Simulation summary

DFT-PBEsol gives a (001) surface slab of indium metal (In) (roughly 13 Å in thickness, outermost In sites occupied by Al) a ⟨d_NN⟩ of 2.915 angstrom, a thickness excluding van der Waals radii of 9.602 angstrom and a d_NN between a substituted site and the rest of the film of 2.813 angstrom.
DFT-HSE06 gives FeTeS (Pmn2_1) a theoretical direct gap E_g,dir of 1.446 eV.
DFT-HSE06 predicts that a 2D slab of CdFeBr4 has a maximum site-projected spin moment of 3.662 Bohr magnetons.
PET-MAD-S 1.6+D3(BJ) (machine-learned potential) gives Pb substituting for Sb in rhombohedral SbI3 (R-3) (1 in 8) a ΔE_sub of -0.90 eV.
BLYP predicts that Fe on the Sn site (Fe_Sn) in SnSeO4 (Pnma) (1 out of 4) (remark: doubtful: it includes the strain energy of another functional's geometry) has a ΔE_sub of 1.01 eV.
DFT-PBE predicts that a neutral N vacancy (next to 2 Ge and 1 Sn) in Sn3Ge3N8 (R3) (28-atom cell, from the pure elements) has a defect formation enthalpy ΔH_f of 1.07 eV.
DFT-r2SCAN gives the (100) surface plane of PNbS4 (I-4) (11.3 Å thick film) (remark: doubtful: the cells may differ in a second way, such as a distortion that only some of them made, so their differences needn't come from the stated change) an ionization energy of 6.64 eV.
DFT-HSE06 predicts that Co substituting for Li in LiNbO3 (C2/m) (1 in 6) has a theoretical gap between the highest occupied and lowest unoccupied levels of 1.308 eV, a net magnetic moment of the simulation cell (spin only) of 2 Bohr magnetons and a maximum site-projected spin moment of 2.216 Bohr magnetons.
DFT-PBEsol predicts that a sheet of NbHfSe2Te2 (P2/m) (2 layers) has a D(E) averaged from about 0.2 eV below to about 0.2 eV above E_F of 0.555 states/eV per atom.
PET-MAD-S 1.6 (machine-learned potential) predicts that a neutral monovacancy (V_Sn) (site 1 of 2) in elemental tin (Sn) (P6_3/mmc) (32-atom host supercell, chemical potentials taken from the elemental phases) has a defect formation enthalpy ΔH_f of 2.03 eV.
SevenNet-l3i5 (machine-learned potential) gives a 2D slab of Ge2BiSb3Te8 (Pm) (1-layer slab) (remark: doubtful: it includes the strain energy of another functional's geometry) a formation enthalpy of -0.13 eV per atom.
MACE-MPA-0 (machine-learned potential) predicts that HfTiN2 (Pmmn) has a Hill shear modulus of 163.5 GPa, an aggregate Young's modulus Y (VRH) of 409.1 GPa, a VRH Poisson's ratio of 0.251, a polycrystalline longitudinal elastic wave velocity v_l of 7.027 km/s, a transverse wave speed c_T in a polycrystalline solid of 4.051 km/s and a Debye temperature from elastic constants of 609.6 K.
DFT-r2SCAN predicts that a neutral Zn vacancy (V_Zn) (next to 3 S and 1 Se) in ordered ZnS0.5Se0.5 (R3m) (28-atom host supercell, chemical potentials taken from the elemental phases) has a defect formation enthalpy ΔH_f of 4.13 eV.
DFT-PBE gives ordered Ta0.5Nb0.5Ru (P4/mmm) (remark: without LO-TO splitting) an ω_max(Γ) of 199 cm⁻¹.
DFT-PBEsol predicts that Cl on the Se site (Cl_Se) in ordered ZnTe0.5Se0.5 (P-4m2) (1 out of 8) has a theoretical width of the largest electronic gap close to E_F of 0.873 eV and a theoretical gap between the highest occupied and lowest unoccupied levels of 0.000 eV. In the lab, undoped ZnTe0.5Se0.5 (alloy, F-43m) shows a band gap of 2.3 eV.
DFT-HSE06 gives the (11-20) surface of LaYO3 (P-3m1) (3.8 Å film) an ionization energy of 5.09 eV.
DFT-PBE gives the (110) surface of Na2LiGaAs2 (Cmce) (4.6 Å film) a ⟨d_NN⟩ of 2.620 angstrom, a separation of the film's two opposite outermost atomic planes of 3.483 angstrom and a shortest interatomic contact of 2.375 angstrom.
DFT-PBE predicts that the (10-10) surface plane of hexagonal gallium monophosphide (6.6 Å thick film) has a theoretical direct gap E_g,dir of 1.684 eV. As measured, GaP (P63mc) has a band gap of 2.19 eV (nanostructure, film, 10 K, photoluminescence excitation).
MACE-MPA-0 (machine-learned potential) gives the (11-20) surface plane of SnSi2Ge3 (P3m1) (film thickness: 4.1 Å, termination: H) a surface formation energy with respect to the bulk and H2 molecules of 0.165 J/m².
PBE+D3(BJ) predicts that the (0001) surface plane of β-trigermanium tetranitride (P6_3/m) (4.6 Å thick film) has a conduction band minimum below the vacuum level of 5.67 eV.
PBE0@PBE gives the (110) surface plane of rock salt NaCl (18.1 Å thick film) a theoretical direct gap E_g,dir of 6.381 eV. As measured, bulk NaCl (Fm-3m) has a band gap of 8.97 eV.
DFT-HSE06 gives ordered In0.5Al0.5P (R3m) a theoretical direct gap E_g,dir of 2.270 eV. Experiment gives In0.5Al0.5P (alloy, F-43m) a smallest direct gap of 2.61 eV (film, 6e+17 carriers per cm³, p-type cladding layer in laser structure, photoreflectance).
DFT-PBE gives HfZrMo2W2 (Imm2) a volume of 18.4 Å^3/atom.
WC predicts that the (11-20) surface of SrAlSi (P-6m2) (6.4 Å film) (remark: doubtful) has a D(E) averaged from about 0.2 eV below to about 0.2 eV above E_F of 0.372 states/eV per atom.
DFT-PBEsol gives the (10-11) surface plane of Ti3O2 (R-3c) (4.2 Å thick film) an E_surf of 1.89 J/m².
SevenNet-l3i5 (machine-learned potential) predicts that the neutral N interstitial (N_i) in Ti8C5 (R-3m) (Ti-rich case, periodic cell with 26 atoms) has a defect formation enthalpy ΔH_f of -3.65 eV.
DFT-PBE gives the (0001) surface of AlP (R-3m) (13.2 Å film) an E_surf of 1.43 J/m².
MACE-MPA-0 (machine-learned potential) gives the (10-10) surface plane of RuNi (R-3m) (4.5 Å thick film) an E_surf of 2.24 J/m².
PET-OMat-S (machine-learned potential) gives the (11-20) surface plane of CdHgSSe (R3m) (8.5 Å thick film) an E_surf of 0.20 J/m².
DFT-PBEsol predicts that the (010) surface plane of TiVO4 (Cmmm) (13.0 Å thick film) has a work function Φ of 5.35 eV.
DFT-PBE gives the (10-10) surface of LuY (R-3m) (6.0 Å film) a theoretical band gap E_g of 0.00 eV.
DFT-PBEsol gives the (11-20) surface plane of ScAlP2 (P3m1) (4.0 Å thick film) an ionization energy of 5.34 eV.